With HSE06@PBE, we obtain for trigonal caesium antimony bromide (No. 164) a computed direct gap Eg,dir of 2.596 eV. Experimentally, Cs3Sb2Br9 (P-3m1) has an optical gap of 2.3 eV (powder).
Calculations on CdHgS2 (P3m1) (+1% uniaxial strain along [0001]) with HSE06@PBE yield a computed direct gap Eg,dir of 1.120 eV.
With DFT-HSE06, we obtain for BaPbHf2O6 (No. 123) a computed direct gap Eg,dir of 4.828 eV.
Calculations on wurtzite LiF (P63mc) with RPBE yield a computed direct gap Eg,dir of 8.020 eV. When LiF (Fm-3m) is measured, the band gap is 14.2 eV (bulk).
Calculations on In2AlN3 (No. 44) (ε_[001] = -1.2%, uniaxial) with HSE06@PBE yield a computed direct gap Eg,dir of 1.609 eV.
Calculations on layered lithium niobite (+1% biaxial strain parallel to (0001), zero out-of-plane strain) with GLLB-SC yield a computed direct gap Eg,dir of 2.268 eV.
With DFT-HSE06, we obtain for SnSi2Ge3 (No. 156) (-2.4% (11-20) biaxial strain) (remark: doubtful: the k-points may have missed a band edge, or a crossing of bands) a computed direct gap Eg,dir of 0.323 eV.
Calculations on Ge4SSe2Te (No. 6) (+1% (001) biaxial strain) with HSE06@PBE yield a computed direct gap Eg,dir of 1.175 eV.
With DFT-HSE06, we obtain for a sheet of In6TeSSe4 (remark: doubtful: a label or description may not fit the structure that was computed) a computed direct gap Eg,dir of 2.019 eV.
Calculations on lead zirconate titanate 50/50 (Pb2ZrTiO6) (No. 99) (+2.4% biaxial strain parallel to (001), zero out-of-plane strain) with r²SCAN+rVV10 yield a computed direct gap Eg,dir of 2.387 eV.
Calculations on BaCaSn2O6 (P4/mmm) (on the lattice of BaPbSn2O6) with DFT-PBE yield a computed direct gap Eg,dir of 1.361 eV.
With rev-vdW-DF2, we obtain for ordered MoS0.75Te1.25 (No. 156) (remark: doubtful: the gap is so narrow that the bands may be crossed or inverted) a computed direct gap Eg,dir of 0.484 eV.
Calculations on Ge2SiN4 (No. 11) (ε_[100] = +2%, uniaxial) with HSE06@PBE yield a computed direct gap Eg,dir of 4.186 eV.
Calculations on ordered MgS0.5Se0.5 (No. 156) (pressurized to 1 GPa) with HSE06@PBE yield a computed direct gap Eg,dir of 3.761 eV.
Calculations on cesium hexafluoroniobate(V) (CsNbF6) (No. 148) with HSE06@PBE yield a computed direct gap Eg,dir of 8.319 eV.
With mBJ, we obtain for gallium sesquioxide (Ga2O3) (No. 148) a computed direct gap Eg,dir of 5.093 eV. In the lab, Ga2O3 (β, C2/m) shows a smallest direct gap of 4.9 eV (ARPES).
With DFT-r2SCAN, we obtain for a sheet of B2PN (-3% biaxial strain in its plane) a computed direct gap Eg,dir of 1.794 eV.
With HSE06@PBE, we obtain for a two-dimensional crystal of platinum(IV) selenide (PtSe2) a computed direct gap Eg,dir of 2.023 eV.
Calculations on AgCd2AlS4 (Pmn21) (+3% biaxial strain in the (001) plane, other dimensions held) with DFT-PBEsol yield a computed direct gap Eg,dir of 1.299 eV.
Calculations on half-Heusler TiNiSi with DFT-HSE06 yield a computed direct gap Eg,dir of 1.782 eV.
Calculations on Mg2ZnO3 (No. 12) (-2% (010) biaxial strain) with DFT-PBEsol yield a computed direct gap Eg,dir of 3.566 eV.
With revPBE, we obtain for KZnP (P63/mmc) (+2% biaxial strain in the (0001) plane, other dimensions held) a computed direct gap Eg,dir of 0.710 eV.
Calculations on Cs2O6BrCl (No. 8) with DFT-r2SCAN yield a computed direct gap Eg,dir of 4.458 eV.
With DFT-HSE06, we obtain for MgScSe2I (No. 119) (strained +1.5% in shear between [001] and [100]) a computed direct gap Eg,dir of 2.775 eV.
Calculations on CdMg5Se6 (No. 156) with GLLB-SC yield a computed direct gap Eg,dir of 3.408 eV.
Calculations on ordered Sn0.25Ge0.75Se2 (No. 81) with HSE06@PBE yield a computed direct gap Eg,dir of 2.200 eV.
Calculations on ditantalum pentoxide (Ta2O5) (No. 65) with optB88-vdW yield a computed direct gap Eg,dir of 2.797 eV. When Ta2O5 (Amm2) is measured, the band gap is 4.0 eV (powder, diffuse reflectance).
With HSE06@PBE, we obtain for SrAl2ZrO6 (No. 123) a computed direct gap Eg,dir of 4.307 eV.
Calculations on YGa2N3 (No. 8) with WC yield a computed direct gap Eg,dir of 1.308 eV.
With HSE06@PBE, we obtain for SrHfO3 (Amm2) a computed direct gap Eg,dir of 5.892 eV. Experimentally, SrHfO3 (Pnma) has a band gap of 6.1 eV (film, spectroscopic ellipsometry).
With DFT-PBE, we obtain for HfGe2SiO8 (No. 47) a computed direct gap Eg,dir of 1.373 eV.
Calculations on Al3NP2 (No. 156) with DFT-HSE06 yield a computed direct gap Eg,dir of 0.937 eV.